Computed values

When tetragonal Ru2PuSi2 [#139] is calculated with r²SCAN, the volume is 17 Å³ per atom.
We ran r2SCAN+rVV10 on monoclinic In7Pt4La3 [#12] and found that its volume is 23 Å³ per atom.
We ran r2SCAN+rVV10 on monoclinic Sr2P2Se6 [#14] and found that its volume is 27 Å³ per atom. In the lab, it shows a volume of 26.68 Å³/atom (diffraction).
When monoclinic Mo2TaO8 [#8] is calculated with r2SCAN+U, the volume is 16 Å³ per atom.
We ran r²SCAN on CaNi6Ge4 [P-6m2] and found that its volume is 13 Å³ per atom.
We ran r2SCAN+rVV10 on 2H-AlCuO2 and found that its volume is 10 Å³ per atom. Experimentally, it has a volume of 9.99 Å³/atom (diffraction).
We ran r2SCAN+U on Bi2MgMnO6 [P21/c] and found that its volume is 12 Å³ per atom.
We ran r²SCAN on hexagonal TiZnN2 [#194] and found that its volume is 10 Å³ per atom.
We ran r²SCAN on trigonal Tl4P2O7 [#164] and found that its volume is 17 Å³ per atom.
We ran r²SCAN on monoclinic Ga4BaSe7 [#7] and found that its volume is 27 Å³ per atom. When it is measured, the volume is 26.01 Å³/atom (93 K, diffraction).
We ran r²SCAN on delafossite InAgO2 and found that its volume is 15 Å³ per atom. Experiment gives it a volume of 14.63 Å³/atom (diffraction).
We ran r2SCAN+rVV10 on CaZnGa3 [I-4m2] and found that its volume is 19 Å³ per atom.
We ran r2SCAN+U on tetragonal NiLiSbO4 [#91] and found that its volume is 11 Å³ per atom.
When Ge2Te [Cmcm] is calculated with rVV10, the volume is 29 Å³ per atom.
We ran r²SCAN on orthorhombic Sn3Sc [#63] and found that its volume is 25 Å³ per atom.
We ran r2SCAN+rVV10 on cubic In32P31S [#215] and found that its volume is 26 Å³ per atom.